DFT results

[PET-MAD-S 1.6+D3(BJ) (machine-learned potential)] CuPt-type GaInAs₂: formation energy = -0.38 eV/atom
[DFT-PBE] NiCoO2 in R-3m (remark: doubtful): density of states within about 0.2 eV of the Fermi level = 0.324 states/eV per atom
[DFT (LDA)] AlBiO₃ in I4/mcm: formation energy = -2.27 eV/atom
[DFT-PBEsol] VO2 in Pnma, +1.8% shear strain between [100] and [001]: mean distance to the nearest neighbour = 1.790 Å, shortest distance from V to its first shell of neighbours = 1.751 Å, longest distance from V to its first shell of neighbours = 1.941 Å
[DFT-PBEsol] AgCl in P6₃mc: volume = 25.5 Å³/atom; vs experimental value: AgCl (Fm-3m): volume 21.33 Å³/atom (diffraction)
[PBE+D3(BJ)] W2SeTe3 in P3m1, -2.4% biaxial strain in the (0001) plane (remark: doubtful): mean electronic relative permittivity = 16.58, long-wavelength refractive index (mean over directions) = 4.072
[LDA+U] FeBiO₃ in R3c, FM ordering: calculated band gap = 0.70 eV
[DFT-PBEsol] Al4WC5 in R-3m: density of states within about 0.2 eV of the Fermi level = 0.423 states/eV per atom
[PET-OMat-S (machine-learned potential)] B1 HfC, (001) in-plane biaxial strain of -3% (remark: without LO-TO splitting): highest zone-center phonon frequency = 473 cm-1
[optB88-vdW] L12 FeNi3 in Pm-3m: density of states within about 0.2 eV of the Fermi level = 0.746 states/eV per atom, mean Fermi velocity = 3.230 10⁵ m/s, spin polarisation near the Fermi level = -60.01 %, largest spin moment on one atom = 2.911 μB; vs experimental value: ordered moment 2.75 μB (for Fe, neutron diffraction)
[DFT-PBE] Zn₃PbSe₂Te₂ in R3m: volume = 31.7 Å³/atom
[r2SCAN+D3(BJ)] SnMgO₂ in Pmm2, Pmm2 configuration, 67% heteroatomic pairs: calculated band gap = 1.58 eV
[WC] MnFe3Ni3Co in Pmm2: density of states within about 0.4 eV of the Fermi level = 1.128 states/eV per atom, spin polarisation near the Fermi level = -37.90 %, largest spin moment on one atom = 2.948 μB
[SevenNet-0+D3(BJ) (machine-learned potential)] Zr₂ScKO₆ in Amm2: lowest optical phonon at the zone centre (negative if imaginary) = -68.67 cm⁻¹
[DFT-PBE] TlFe₃S₃ in P6₃/m: volume = 19.1 Å³/atom
[DFT-PBE] In2O3 in P-3m1: mean electron effective mass = 0.13 m_e; vs experimental value: In2O3 (Ia-3): electron mass 0.3 m_e (density-of-states)
[DFT-PBE] CsNaTe in P4/nmm, on the lattice of CsNaSe: calculated band gap = 2.34 eV
[PET-OMat-S (machine-learned potential)] Zn₈Se₇Te in R3m: elastic constant C44 = 23.05 GPa
[DFT-PBEsol] Sb₂WO₆ in Aea2: volume = 13.5 Å³/atom; vs experimental value: Sb2WO6 (P-1): volume 14.04 Å³/atom (295 K, diffraction)
[DFT-PBE] SrSnO3 in Cmcm: static dielectric constant = 13.3; vs experimental value: SrSnO3 (perovskite, Pnma): static permittivity 18 (ceramic, 293 K, at 1 MHz)
[HSE06@PBE] PtSnZr₂S₈ in C2/m, (100) in-plane biaxial strain of +2.4%: calculated band gap = 1.26 eV
[DFT-PBEsol] MnTe in Cmc2₁, +1.5% [010] uniaxial strain: longest distance from Te to its first shell of neighbours = 2.669 Å
[GLLB-SC] WZnBa₂O₆ in Fm3̄m: mean electron effective mass = 2.09 m_e
[DFT-PBEsol] ZnK₃H₅ in I4/mcm, (001) in-plane biaxial strain of -1.5%: volume = 16.1 Å³/atom; vs experimental value: unstrained ZnK3H5 (I4/mcm): volume 17.83 Å³/atom (diffraction)